Simulation summary

When MgVRu2 [P4/mmm] is calculated with MS-PBEl, the enthalpy of formation is -0.26 eV atom⁻¹.

We ran PET-MAD-S 1.6 (machine-learned potential) on Pb5Se4Te [I4/mmm] and found that its enthalpy of formation is -0.64 eV atom⁻¹.

When LaOs2B2 [Fddd] is calculated with DFT-PBEsol, the V/N is 15.1 Å3/atom.

We ran DFT-r2SCAN on CuZrSe2 [P-3m1] (on the lattice of LiZrSe2) and found that its computed E_gap is 0.00 eV.

We ran DFT (LDA) on Hf4RuAlC2 [P-6m2] and found that its DOS within ~0.2 eV of EF is 0.535 states/eV per atom.

We ran DFT-r2SCAN on Na2MgZrSe4 [P2/m] ((010) biaxial strain, ε = -0.5%) and found that its longest Se bond length in the first coordination shell is 2.994 Å and its out-of-plane strain ε⊥ for the (010) orientation is 0.251 %.

We ran DFT-r2SCAN on B3 BeTe ((110) biaxial strain, ε = +1.2%) and found that its E_strained − E_unstrained is 2.727 meV/atom and its mean in-plane stress σ∥ (positive = tensile) is 1.597 GPa.

When HgBr [I4/mmm] is calculated with PBEsol+D3(BJ), the V/N is 27.7 Å3/atom. In experiments on it, the volume is 30.00 Å³/atom (diffraction).

When Cs2SrGe2Se2S2 [C2/m] is calculated with DFT-r2SCAN, the min. optical phonon freq. at Γ (imag. as negative) is 31.88 1/cm.

We ran DFT (LDA) on HgBiOSe [C2] and found that its computed smallest valence-to-conduction band gap at the same k-point is 1.217 eV.

We ran HSE06+D3(BJ) on ReWS3Se [P3m1] (remark: without LO-TO splitting) and found that its ω_max(Γ) is 462 1/cm.

We ran rVV10 on Sn2Se3 [C2/m] and found that its V/N is 27.2 Å3/atom.

We ran GW (G₀W₀@PBE) on CaMg2Sb2 [P-3m1] ((0001) biaxial strain, ε = +3%) and found that its computed E_gap is 1.06 eV.

We ran PET-OMat-S (machine-learned potential) on K2CaCdP2 [P-4m2] and found that its Hill shear modulus is 16.27 GPa, its E_Hill is 40.71 GPa, its C11 is 56.46 GPa, its C12 is 12.98 GPa, its C13 is 15.90 GPa and its C33 is 43.72 GPa.

We ran DFT-PBEsol on Cd2HgZnTe4 [Pmm2] and found that its polycrystalline transverse sound velocity is 1.580 km/s and its θD from the mean sound velocity is 165.4 K.

When Ga5AlAs4Sb2 [P3m1] is calculated with DFT-PBEsol, the min. optical phonon freq. at Γ (imag. as negative) is 31.41 1/cm, the lattice thermal conductivity at room temperature, averaged over x, y and z is 17.40 W/(m K), the κph(300 K) perpendicular to the c axis is 20.43 W/(m K) and the mean κ_lat of the monoisotopic crystal at room temperature is 17.66 W/(m K).